Simulation summary

crystal, space group, system, functional, remark, result, experiment
Sn2GeC7, Imm2, -, PET-OMat-S (machine-learned potential), without LO-TO splitting, maximum zone-center phonon frequency (no LO-TO splitting) 1084 1/cm, -
EuGe2-type BaSi2, -, "-4.5% (0001) biaxial strain, out-of-plane dimension fixed", revPBE, -, lowest optical phonon frequency at Γ (imaginary shown as negative) 143.2 1/cm, -
TiHf2NbO8, C2/m, -, HSE03, -, highest spin moment of any atom 0.666 Bohr magnetons, -
TiTaRu2, P4/mmm, -1% axial strain in the [001] direction, GGA-PBEsol, -, cell volume per atom 14.8 Å³ per atom, -
SnGe4Pb, P21, -, GGA-PBEsol, -, calculated energy gap 0.00 eV, -
defect chalcopyrite ZnIn2Se4, -, +1% biaxial strain parallel to (001), HSE06+D3(BJ), -, calculated lowest direct bandgap 1.944 eV, "unstrained ZnIn2Se4 (thiogallate, I-4): smallest direct gap 1.82 eV (300 K, optical)"
Ru2Co3Au3, P4mm, +1% uniaxial strain along [100], MACE-MPA-0 (machine-learned potential), -, "ΔE vs. the undeformed cell 0.488 meV atom⁻¹; σ (uniaxial, tension positive) 1.086 GPa", -
Ag2CuSn, Pmm2, -, SevenNet-l3i5 (machine-learned potential), -, E_f 0.04 eV/atom, -
Li3Ga, Fm-3m, -, GGA-PBE, -, lowest optical phonon frequency at Γ (imaginary shown as negative) 199.1 1/cm, -
19H-SiC, P3m1, -0.5% biaxial strain parallel to (10-10), GGA-PBE, -, calculated lowest direct bandgap 3.069 eV, "unstrained SiC (3C, F-43m): smallest direct gap 6.0 eV (298 K)"
HfTiO4, P-4m2, -, GW (G0W0 from PBE), -, calculated lowest direct bandgap 3.977 eV, -
Ag2ZnSiO4, P-3m1, -, PBE+D3(BJ), -, unit-cell parameter a 2.834 Å; unit cell dimension c 14.35 Å; density ρ 6.212 g/cm³; nearest-neighbor distance averaged over all atoms 1.978 Å, -
InGaO3, Cm, -1.5% biaxial strain in the (100) plane, GGA-PBE, -, conduction-band effective mass 0.17 m0, -
La2MgTl, Fm-3m, -, PET-OMat-S (machine-learned potential), -, lowest optical phonon frequency at Γ (imaginary shown as negative) 72.56 1/cm, -
Ga2S2Te, I41md, +1.6% biaxial strain parallel to (001), GGA-PBEsol, doubtful, directional harmonic mean hole mass ⟨1/m_h*⟩⁻¹ 0.520 m0, -
Ru2B3, P63/mmc, +1% biaxial strain parallel to (10-10), r2SCAN meta-GGA, -, cell volume per atom 9.5 Å³ per atom, unstrained Ru2B3 (P63/mmc): volume 9.36 Å³/atom (diffraction)
Sn2SiC, Cm, -, TPSS, doubtful: it includes the strain energy of another functional's geometry, E_f 0.50 eV/atom, -
Co4GeSi3, R3, -0.75% biaxial strain in the (0001) plane, GGA-PBE, -, cell volume per atom 11.2 Å³ per atom, -
GeSi2N4, Pm, "+2.4% (100) biaxial strain, out-of-plane dimension fixed", GFN1-xTB (tight binding), -, calculated lowest direct bandgap 3.351 eV, -
GePb3, P-4m2, at a pressure of 3 GPa, PBE+D3(BJ), doubtful, Fermi-surface average of v_F 5.982 10⁵ m/s, -
MgZn2S2Se, P3m1, +3% biaxial strain in the (0001) plane, GGA-PBE, -, ε(0) 9.8, -
CaSeO4, F-43m, -, HSE06@PBE, -, calculated energy gap 4.39 eV, -
Ba2TiSnO6, Amm2, "+2.4% uniaxial strain along [100], other dimensions held", GLLB-SC, -, conduction-band effective mass 0.41 m0, -
MgCu3O4, P3m1, -, PW91, -, density of states N(E) averaged over approximately E_F ± 0.2 eV 0.938 states/eV per atom; highest spin moment of any atom 0.000 Bohr magnetons, -